DFT (PBEsol) gives $\mathrm{Ge_{Sb}}$ in AlIn$_{2}$As$_{2}$Sb (P3m1) (substituted fraction x = 1/4) (remark: doubtful: the moment doesn't fit the electron count, so bands are partly filled on this k-mesh) a net spin moment of the cell of 0.609 μB and a largest spin moment on one atom of 0.078 μB. DFT (PBEsol) gives a neutral O interstitial in Ge3Si3N8 (P-6) (28-atom cell, from the pure elements) a defect formation energy of 1.1 eV. HSE06@PBE predicts that GeSi$_{3}$O$_{8}$ (010) (Immm) (9.1-Å-thick slab) has an electron affinity of 4.4 eV. When CdTiO3 (R-3) is measured, the formation enthalpy is -1231 kJ/mol (298 K, Barin's thermochemical tables). DFT (PBEsol) predicts that ilmenite CdTiO3 (R-3) has an energy of formation of -2.4 eV per atom.